{"compound": "Na2CuSbTe3", "space_group": "P213", "method": "hybrid DFT (HSE06)", "calculated direct band gap [eV]": 1.56}
{"compound": "Zn2(NH2)F3", "space_group": "Amm2, no. 38", "method": "hybrid DFT (HSE06)", "calculated direct band gap [eV]": 3.64}
{"compound": "Ga3VO7", "space_group": "R3m, no. 160", "method": "hybrid DFT (HSE06)", "calculated direct band gap [eV]": 5.02}
{"compound": "Cr2O2(TeO3)", "space_group": "P-1, no. 2", "method": "hybrid DFT (HSE06)", "calculated direct band gap [eV]": 3.10, "calculated band gap with SOC [eV]": 2.95}
{"compound": "CsAsS3", "space_group": "C2/m, no. 12", "method": "hybrid DFT (HSE06)", "calculated direct band gap [eV]": 2.42}
{"compound": "BeRh2O4", "space_group": "Pnma", "method": "hybrid DFT (HSE06)", "calculated direct band gap [eV]": 2.94, "density [g cm⁻³]": 6.94, "energy relative to competing phases [meV per atom]": -50}
{"compound": "Ca3PoO6", "space_group": "R-3", "method": "hybrid DFT (HSE06)", "calculated direct band gap [eV]": 3.56, "calculated band gap with SOC [eV]": 3.27}
{"compound": "Si9O4N6", "space_group": "P21, no. 4", "method": "r2SCANh", "calculated direct band gap [eV]": 2.72, "density [g cm⁻³]": 2.63, "energy relative to competing phases [meV per atom]": 72}
{"compound": "Tl3Lu2AlCl18", "space_group": "P21212, no. 18", "method": "DFT (r2SCAN)", "calculated direct band gap [eV]": 1.80, "calculated band gap with SOC [eV]": 1.72}
{"compound": "LaZn3N3", "space_group": "P63/mmc, no. 194", "method": "hybrid DFT (HSE06)", "calculated direct band gap [eV]": 1.90, "calculated band gap with SOC [eV]": 1.89, "density [g cm⁻³]": 6.69, "energy relative to competing phases [meV per atom]": 41}
{"compound": "BiInS3", "space_group": "P21/m", "method": "hybrid DFT (HSE06)", "calculated direct band gap [eV]": 2.15, "measured": "BiInS3 (Pnma): band gap = 1.3 eV (film, 500 nm, optical absorption)"}
{"compound": "GaPHCl", "space_group": "P-3m1, no. 164", "method": "HSE06+D3", "calculated direct band gap [eV]": 2.83, "calculated band gap with SOC [eV]": 2.80, "density [g cm⁻³]": 2.81, "energy relative to competing phases [meV per atom]": 103}